Nb2VC3 (Immm) by PBEsol => density 7.319 g cm⁻³, average distance from each atom to its closest neighbor 2.150 Å, a-axis length 3.075 Å, unit-cell edge length b 4.366 Å, lattice constant c 9.220 Å, mean separation ⟨d⟩ between niobium and its 6 closest neighbors 2.193 Å
Ga2LaYO6 (R32) by PBE => density 6.519 g cm⁻³, average distance from each atom to its closest neighbor 2.061 Å, a-axis length 5.546 Å, lattice constant c 13.29 Å, mean separation ⟨d⟩ between lanthanum and its 3 closest neighbors 2.366 Å, mean separation ⟨d⟩ between yttrium and its 3 closest neighbors 2.245 Å
AlAs (I-4m2) by PBEsol => density 3.692 g cm⁻³, average distance from each atom to its closest neighbor 2.460 Å, mean separation ⟨d⟩ between arsenic and its 4 closest neighbors 2.460 Å [expt.: AlAs (F-43m): density 3.7 g/cm³]
AuInSb (Amm2) by r2SCAN => density 9.542 g cm⁻³, average distance from each atom to its closest neighbor 2.847 Å, a-axis length 4.569 Å, unit-cell edge length b 9.986 Å, lattice constant c 13.23 Å, mean separation ⟨d⟩ between antimony and its 4 closest neighbors 2.952 Å
orthorhombic YScAlInN4 (Pmm2) by PBE => density 5.630 g cm⁻³, average distance from each atom to its closest neighbor 2.203 Å, a-axis length 3.274 Å, unit-cell edge length b 4.615 Å, lattice constant c 6.476 Å, mean separation ⟨d⟩ between indium and its 6 closest neighbors 2.295 Å
orthorhombic Cd4Se3Te (Amm2) by PBE => density 5.387 g cm⁻³, average distance from each atom to its closest neighbor 2.707 Å, a-axis length 4.464 Å, unit-cell edge length b 8.922 Å, lattice constant c 12.60 Å, mean separation ⟨d⟩ between selenium and its 4 closest neighbors 2.705 Å
orthorhombic Sc2GaN3 (Cmc21) by PBEsol => density 4.491 g cm⁻³, average distance from each atom to its closest neighbor 2.003 Å, a-axis length 10.73 Å, unit-cell edge length b 6.191 Å, lattice constant c 4.489 Å, mean separation ⟨d⟩ between gallium and its 4 closest neighbors 2.005 Å
triclinic Mg2Zn5CdO8 (P1) by r2SCAN => density 5.172 g cm⁻³, average distance from each atom to its closest neighbor 1.980 Å, a-axis length 5.261 Å, unit-cell edge length b 6.580 Å, lattice constant c 6.586 Å, mean separation ⟨d⟩ between zinc and its 4 closest neighbors 1.987 Å
InGaAl2Sb3As (Pm) by PBEsol => density 4.890 g cm⁻³, average distance from each atom to its closest neighbor 2.586 Å, a-axis length 7.478 Å, unit-cell edge length b 4.354 Å, lattice constant c 7.505 Å, conventional unit-cell parameter β 109.4 deg
LaLuTa2O8 (P2) by PBEsol => density 8.753 g cm⁻³, average distance from each atom to its closest neighbor 1.989 Å, a-axis length 5.172 Å, unit-cell edge length b 5.548 Å, lattice constant c 5.351 Å, conventional unit-cell parameter β 96.73 deg
monoclinic scandium oxide by PBEsol => density 4.200 g cm⁻³, average distance from each atom to its closest neighbor 2.063 Å, a-axis length 13.16 Å, unit-cell edge length b 3.179 Å, lattice constant c 7.959 Å, conventional unit-cell parameter β 100.6 deg [expt.: density 4.163 g/cm³ (monoclinic)]
YInGa4Al2N8 (Cm) by PBE => density 5.310 g cm⁻³, average distance from each atom to its closest neighbor 1.968 Å, a-axis length 13.14 Å, unit-cell edge length b 6.640 Å, lattice constant c 4.649 Å, conventional unit-cell parameter β 90.12 deg
orthorhombic Be3La2As3P (Amm2) by PBE => density 4.338 g cm⁻³, average distance from each atom to its closest neighbor 2.363 Å, a-axis length 4.257 Å, unit-cell edge length b 7.582 Å, lattice constant c 13.30 Å, mean separation ⟨d⟩ between phosphorus and its 2 closest neighbors 2.160 Å
orthorhombic YScAl3N5 (Imm2) by PBE => density 4.476 g cm⁻³, average distance from each atom to its closest neighbor 2.094 Å, a-axis length 3.051 Å, unit-cell edge length b 4.511 Å, lattice constant c 15.35 Å, mean separation ⟨d⟩ between scandium and its 6 closest neighbors 2.206 Å
TaCl4 (C2/m) by PBE+D3(BJ) => density 4.435 g cm⁻³, average distance from each atom to its closest neighbor 2.378 Å, a-axis length 11.73 Å, unit-cell edge length b 6.762 Å, lattice constant c 8.167 Å, conventional unit-cell parameter β 131.7 deg [expt.: density 4.35 g/cm³ (monoclinic), a = 11.898, b = 6.775, c = 8.145 Å (diffraction cell quoted from ICSD 402406, on the paper's own axes)]
orthorhombic Fe3Co4In (Pmmm) by PBEsol => density 9.006 g cm⁻³, average distance from each atom to its closest neighbor 2.430 Å, a-axis length 2.906 Å, unit-cell edge length b 4.067 Å, lattice constant c 8.081 Å, mean separation ⟨d⟩ between cobalt and its 8 closest neighbors 2.495 Å